When InGa2B2P5 (R3m) is calculated with HISS, the calculated maximum gap around the Fermi energy is 1.029 eV and the calculated E_gap (HOMO-LUMO) is 1.029 eV.
We ran OFR2 on Sb substituting for Bi in Ca2ScBiO6 (P21/c) (1 in 4) and found that its calculated maximum gap around the Fermi energy is 2.365 eV and its calculated E_gap (HOMO-LUMO) is 2.365 eV.
When the point defect S(O) (site 4 of 4) in BaPbZr2O6 (Cm) (substituted fraction x = 1/18) is calculated with TASK, the calculated maximum gap around the Fermi energy is 4.371 eV and the calculated E_gap (HOMO-LUMO) is 4.371 eV.
When the point defect Si(P) (next to 3 Al and 1 In) in InAl5P6 (C222) (substituted fraction x = 1/12) is calculated with DFT (PBEsol), the calculated maximum gap around the Fermi energy is 0.905 eV and the calculated E_gap (HOMO-LUMO) is 0.000 eV.
We ran hybrid DFT (HSE06) on the point defect Sn(S) in orthorhombic AgCNS (substituted fraction x = 1/8) and found that its calculated maximum gap around the Fermi energy is 1.520 eV and its calculated E_gap (HOMO-LUMO) is 0.000 eV. Measurements on AgCNS (C2/c) find a band gap of 3.4 eV (powder, nanostructure, diffuse reflectance).
We ran r²SCAN+rVV10 on BiTeO3I (P2_1/c) and found that its calculated maximum gap around the Fermi energy is 2.718 eV and its calculated E_gap (HOMO-LUMO) is 2.718 eV.
When kesterite Cu2ZnGeS4 (I-4) is calculated with r²SCANh, the calculated maximum gap around the Fermi energy is 1.721 eV and the calculated E_gap (HOMO-LUMO) is 1.721 eV. Experiment gives it a band gap of 2.25 eV (single crystal, spectroscopic ellipsometry at room temperature).
We ran rVV10 on Zr substituting for Hf in HfTiSnS6 (P3m1) (1 in 4) (remark: doubtful: the cells may differ in a second way, such as a distortion that only some of them made, so their differences needn't come from the stated change) and found that its calculated maximum gap around the Fermi energy is 0.531 eV and its calculated E_gap (HOMO-LUMO) is 0.531 eV.
When a neutral In-on-Ga antisite in In3GaP4 (Pmm2) (32-atom cell) is calculated with hybrid DFT (HSE06), the calculated maximum gap around the Fermi energy is 1.615 eV and the calculated E_gap (HOMO-LUMO) is 1.615 eV. Experimentally, In0.75Ga0.25P (P63mc) has a band gap of 1.6 eV (nanostructure, 10 K, photoluminescence assigned to band-to-band emission).
We ran EV93 on Lu4Hf3O12 (P-1) and found that its calculated maximum gap around the Fermi energy is 4.961 eV and its calculated E_gap (HOMO-LUMO) is 4.961 eV.
We ran optPBE-vdW on Y3ScO6 (Cmc2_1) and found that its calculated maximum gap around the Fermi energy is 3.903 eV and its calculated E_gap (HOMO-LUMO) is 3.903 eV.
When the point defect Zn(Al) in beta-lithium aluminum hydride (x_Zn = 10%) is calculated with hybrid DFT (HSE06), the calculated maximum gap around the Fermi energy is 4.312 eV and the calculated E_gap (HOMO-LUMO) is 0.000 eV.